CuCl₃ (C2/m, No. 12), -3.6% uniaxial strain along [001], other dimensions held by PBEsol+D3(BJ) → largest spin moment on one atom 0.002 μB
CuC₄N₂H₄Cl₂ (C2/m, No. 12), at 3 GPa by PBEsol+SOC → largest spin moment on one atom 0.509 μB, largest orbital moment on one atom, in size 0.019 μB
R-phase FeBiO₃, -3% biaxial strain in the (0001) plane by PBEsol+SOC → largest spin moment on one atom 3.587 μB, largest orbital moment on one atom, in size 0.026 μB; vs measured: unstrained FeBiO3 (R3c): ordered moment 3.75 μB (for Fe)
FeN₄ (P1̄, No. 2) by DFT (r2SCAN) → largest spin moment on one atom 0.004 μB
WVSe₂Te₂ (P3m1, No. 156) by MS-PBEl → largest spin moment on one atom 1.081 μB
NaMoTl2F6 (Fm-3m) by optB86b-vdW → largest spin moment on one atom 2.580 μB
SnNiF₆ (R3̄, No. 148), at 2.5 GPa by DFT (r2SCAN) → largest spin moment on one atom 1.767 μB
MnRb₂Br₄ (I4/mmm, No. 139) by DFT (r2SCAN) (remark: not the ground state) → largest spin moment on one atom 4.625 μB
A15 GaV₃, on the lattice of V3Al by WC (remark: doubtful) → largest spin moment on one atom 0.000 μB
pyrochlore V₂Lu₂O₇, -2.4% uniaxial strain along [110] by hybrid DFT (HSE06) → largest spin moment on one atom 0.874 μB, energy relative to the unstrained cell 5.427 meV/atom, uniaxial stress, positive in tension -6.717 GPa; vs measured: unstrained V2Lu2O7 (Fd-3m): ordered moment 0.95 μB (powder, for V, 5 K, SQUID saturation moment per V)
TaCrSrBaO₆ (F4̄3m, No. 216) by DFT-PBEsol (remark: not the ground state) → largest spin moment on one atom 2.395 μB
ZnMnIn₂F₆ (Fm3̄m, No. 225), +2% biaxial strain in the (110) plane by PBEsol+U → largest spin moment on one atom 4.539 μB
GdTeF (P4/nmm, No. 129) by r2SCAN+SOC → largest spin moment on one atom 6.737 μB, largest orbital moment on one atom, in size 0.014 μB
Na2MnSnI6 (R3) by B1WC → largest spin moment on one atom 4.476 μB
Ni2NbPO7 (Cm) by r2SCAN+rVV10 (remark: not the ground state) → largest spin moment on one atom 1.699 μB
FeLaF₆ (Fm3̄m, No. 225) by r2SCAN+SOC → largest spin moment on one atom 4.298 μB, largest orbital moment on one atom, in size 0.008 μB
Li3CeBi2 (P-3m1) by HISS → largest spin moment on one atom 1.008 μB
CrAuS₂ (R3̄m, No. 166), -1% biaxial strain in the (10-10) plane by r2SCAN+rVV10 → largest spin moment on one atom 2.864 μB
CsGdO2 (P63/mmc) by TASK → largest spin moment on one atom 6.744 μB
Ni₂CoBa₆Ge₃ (Cm, No. 8) by DFT (LDA) (remark: doubtful) → largest spin moment on one atom 0.000 μB
MoVSe₄ (P6̄m2, No. 187) by DFT (r2SCAN) → largest spin moment on one atom 1.120 μB
PrSF (P4/nmm, No. 129) by B1WC → largest spin moment on one atom 1.905 μB
SnCuF₆ (P1̄, No. 2), -4.5% uniaxial strain along [010] by PBEsol+D3(BJ) → largest spin moment on one atom 0.754 μB
MnCa₂TeO₆ (Fm3̄m, No. 225) by HSE12 (remark: not the ground state) → largest spin moment on one atom 4.353 μB